Cd2 S1 Se1 in P4/nmm, tetragonal was studied in DFT (LDA) (remark: doubtful: it includes the strain energy of another functional's geometry), where its formation energy per atom equals -0.50 eV per atom.

Within DFT-PBE, Si3N4 in Fd-3m (on the lattice of Ge3N4) is found to have a theoretical E$_{gap}$ of 2.71 eV. Experiment gives unstrained Si3N4 (amorphous) a band gap of 5.0 eV (approximate value).

Au1 Pt1 Sn8 in C222, orthorhombic was studied in DFT-PBEsol, where its atomic volume equals 24.6 A^3/atom.

Within CHGNet 0.3.0 (machine-learned potential), zinc-blende CdS in F-43m (+1% biaxial strain in the (001) plane) is found to have an E(ε) − E(0) of 0.255 meV per atom and a ⟨σ$_∥$⟩ (tension positive) of 0.206 GPa.

Within DFT-r2SCAN, a free-standing 2D crystal of Pt2 Se6 Sn1 (constrained to the SnPt$_2$S$_6$ lattice) is found to have a theoretical E$_{gap}$ of 0.90 eV.

Within DFT (LDA), 6H-SiC in P6$_3$mc, hexagonal (initial space group P63mc) is found to have a formation energy per atom of -0.27 eV per atom. When it is measured, the formation enthalpy is -65.2 kJ/mol (6H, 298 K).

Within rev-vdW-DF2, BAs in Fmm2 (remark: doubtful: the gap is so narrow that the bands may be crossed or inverted) is found to have a theoretical min. direct gap of 0.678 eV. As measured, BAs (F-43m) has a smallest direct gap of 4.12 eV (298 K, ellipsometry).

Mo2 Ta1 in I4/mmm, tetragonal was studied in DFT-PBEsol, where its average DOS within approximately ±0.2 eV of the Fermi level equals 0.420 states/eV per atom, its average v$_F$ equals 7.949 10⁵ m/s, its Drude ħω_p (rms average over x, y and z) equals 7.199 eV, its unscreened plasma energy in the basal plane equals 7.387 eV, its free-carrier plasma energy in the c direction equals 6.808 eV and its direction-averaged ρλ equals 8.649 10⁻¹⁶ Ω m².

Within DFT-PBE, cubic perovskite KZnF$_3$ (uniaxially strained by -2.4% along [001]) is found to have an E(ε) − E(0) of 2.422 meV per atom and a uniaxial stress (tension positive) of -2.383 GPa.

Within AM05, C1 Li6 Se1 in R$\bar{3}$m, rhombohedral is found to have an atomic volume of 12.2 A^3/atom.

Within WC, Li2 Nb1 O6 Ta1 in R3, rhombohedral (pressurized to 4 GPa) (remark: doubtful) is found to have an electron band mass of 1.34 m0.

Within DFT (LDA), Ca1 Cl2 O2 Ti1 in Pmm2, orthorhombic (remark: doubtful) is found to have an electron band mass of 1.01 m0.

A free-standing 2D crystal of Bi1 Sb1 Se2 Te1 was studied in DFT-HSE06 (remark: doubtful), where its ionisation energy equals 5.42 eV.

ThCr2Si2-type BaCo$_2$As$_2$ in I4/mmm, tetragonal was studied in DFT (LDA) (remark: doubtful), where its atomic volume equals 18.3 A^3/atom.

Ba4 O15 Sn5 Sr1 in P4/mmm, tetragonal was studied in DFT-PBE (remark: doubtful: it includes the strain energy of another functional's geometry), where its formation energy per atom equals -2.14 eV per atom.

Ba3 O9 Pb1 Ti2 in Amm2, orthorhombic was studied in DFT-PBE, where its longest Pb bond length in the first coordination shell equals 2.236 Å.

Within DFT-PBE, GaCu in P3m1 is found to have a c-axis resistivity–mean free path product of 10.20 10⁻¹⁶ Ω m².

Within PBE+U, La1 Ni1 O4 Sr1 in Cmcm, orthorhombic is found to have a unit-cell parameter a of 5.444 Å, a lattice parameter b of 12.52 Å and a lattice parameter c of 5.475 Å.

A free-standing 2D crystal of Hg1 Pb1 Se2 (isotropic in-plane strain of -1.5%) was studied in HSE03, where its theoretical E$_{gap}$ equals 0.99 eV.

Lu4 Mg1 Pd2 Zn1 in R$\bar{3}$m, rhombohedral ((0001) plane strained biaxially by +2.4%) was studied in DFT-PBE, where its average DOS within approximately ±0.2 eV of the Fermi level equals 0.562 states/eV per atom, its E(ε) − E(0) equals 9.522 meV per atom and its ⟨σ$_∥$⟩ (tension positive) equals 2.850 GPa.

Within DFT-PBEsol, Ba2 In1 Nb1 O6 in P4/mmm, tetragonal is found to have a mass per unit volume of 6.742 g/cm3, a mean nearest-neighbour distance of 2.174 Å, a unit-cell parameter a of 4.122 Å, a lattice parameter c of 8.384 Å and an average distance from the Ba site to its 12 nearest neighbors of 2.939 Å.

Within DFT-PBE, Fe1 La2 O6 Sc1 in R$\bar{3}$, rhombohedral (uniaxially strained by +3% along [0001]) (remark: doubtful: the run may have ended in a false, metastable or unconverged electronic or spin state) is found to have a lattice parameter c of 13.81 Å.

Cl2 S4 Sc2 Ti1 in I4/mmm, tetragonal was studied in PET-OMat-S (machine-learned potential), where its formation energy per atom equals -1.54 eV per atom.

Fe1 Na1 O2 in C2/m, monoclinic (ε = +2% along [001], all other strain components zero) was studied in DFT-r2SCAN, where its magnetic moment equals 0.00 μ_B/atom. In the lab, unstrained Fe1 Na1 O2 (R-3m) shows a saturation moment per atom of 1.25 μB (in a saturating field, pulsed-field magnetization to 25 T).